Computed values

crystal  space group  case  theory  remark  result  measured
rutile SnO2  P42/mnm  -3% biaxial strain in the (001) plane  PET-OMat-S (machine-learned potential)  without LO-TO splitting  top optical phonon 753 cm⁻¹  unstrained SnO2 (rutile, P42/mnm): highest zone-centre phonon 777 cm⁻¹ (single crystal, B2g mode)
Ge3Sc2Se3Te3  C2/m  -  MACE-MPA-0 (machine-learned potential)  -  volume 26.1 Å³ per atom  -
MoRu6Si6  P6/mmm  -  GGA-PBEsol  -  energy of formation -0.29 eV per atom  -
SnGeSi  P3m1  -3% strain along [11-20], no Poisson relaxation  GGA-PBEsol  -  density of states within about 0.2 eV of the Fermi level 0.057 states/eV per atom; energy relative to the unstrained cell 8.726 meV/atom; uniaxial stress, positive in tension -3.695 GPa  -
PbTlLi2  Fm-3m  -  r²SCAN  -  shear modulus (Hill average) 11.72 GPa; Young's modulus (Hill average) 31.47 GPa; elastic constant C11 39.78 GPa; elastic constant C12 30.19 GPa; elastic constant C44 20.98 GPa; Poisson's ratio (Hill average) 0.343  -
NbAlO4  P-4m2  -  GLLB-SC  doubtful  mean electron mass 1.02 electron masses  -
CuAgInGaO4  P3m1  -  SevenNet-0 (machine-learned potential)  -  shear modulus (Hill average) 31.08 GPa; Young's modulus (Hill average) 86.30 GPa; elastic constant C11 163.5 GPa; elastic constant C12 88.67 GPa; elastic constant C13 93.43 GPa; elastic constant C33 344.7 GPa  -
CdAl2SiO6  P-3m1  -  PBE+D3(BJ)  -  density 4.431 g/cm³; mean distance to the nearest neighbour 1.836 Å; lattice constant a 2.955 Å; lattice constant c 14.39 Å; mean distance from the Cd site to its 6 nearest neighbours 2.255 Å  -
kagome LuMn6Sn6  P6/mmm  +2% biaxial strain in the (0001) plane, other dimensions held  GGA-PBE  -  density of states within about 0.4 eV of the Fermi level 0.610 states/eV per atom; spin polarisation near the Fermi level -17.88 %; largest spin moment on one atom 2.314 μB; energy relative to the unstrained cell 11.48 meV/atom; mean in-plane stress, positive in tension 5.057 GPa  unstrained LuMn6Sn6 (P6/mmm): ordered moment 2.15 μB (for Mn, 2 K, neutron diffraction)
GaIn3O6  Pm  +3% uniaxial strain along [100]  PBE+D3(BJ)  -  calculated band gap 0.86 eV  -
InYN2  R-3m  -  GGA-PBE  without LO-TO splitting  top optical phonon 528 cm⁻¹  -
ordered LiTa0.5Nb0.5O3  C2  -  GGA-PBEsol  -  lattice constant a 5.040 Å; lattice constant b 9.594 Å; lattice constant c 5.045 Å; density 5.349 g/cm³; mean distance to the nearest neighbour 1.978 Å  -
ordered Hf0.75Ti0.25S2  -  sheet  GGA-PBEsol  -  ionization potential 6.14 eV  -
Tl3AsS3  R3m  shear strain of +4.5% between the [0001] and [11-20] directions  GGA-PBEsol  -  mean distance to the nearest neighbour 2.581 Å; shortest distance from S to its first shell of neighbours 2.269 Å; longest distance from S to its first shell of neighbours 2.270 Å  -
GaB5N4P2  Cm  at 2 GPa  PBE+D3(BJ)  -  lattice constant a 14.73 Å; lattice constant b 2.799 Å; lattice constant c 8.502 Å; density 2.927 g/cm³; mean distance to the nearest neighbour 1.567 Å; shortest distance from Ga to its first shell of neighbours 1.823 Å  -
ordered HgS0.5Se0.5  P3m1  -  GGA-PBE  doubtful  elastic constant C44 11.68 GPa; Poisson's ratio (Hill average) 0.365; longitudinal speed of sound in a polycrystal 2.949 km/s; transverse speed of sound in a polycrystal 1.358 km/s; elastic Debye temperature 148.1 K  -